formula  space group  case  theory  calculated min. direct gap [eV]  observed
Ge5HfN8  R-3m  -  HSE  2.234  -
cubic perovskite strontium hafnate  -  at 3 GPa  GW (G₀W₀@PBE)  5.850  SrHfO3 (Pnma): band gap 6.1 eV (film, spectroscopic ellipsometry)
Sr2MgMoO6 (strontium magnesium molybdate)  No. 87  ε = +2.4% along [100], all other strain components zero  HSEsol  3.496  unstrained Sr2MgMoO6 (I4/m): band gap 2.7 eV (powder, diffuse reflectance)
rutile germanium dioxide  No. 136  (001)-plane biaxial strain: +1%  LDA (VWN)  1.039  unstrained GeO2 (rutile, P42/mnm): band gap 4.68 eV